{"compound": "GeSe", "space_group": "No. 51", "method": "r2SCAN+rVV10", "average volume per atom [Å3/atom]": 28.7, "measured": "GeSe (Pnma): volume = 22.57 Å³/atom (diffraction)"}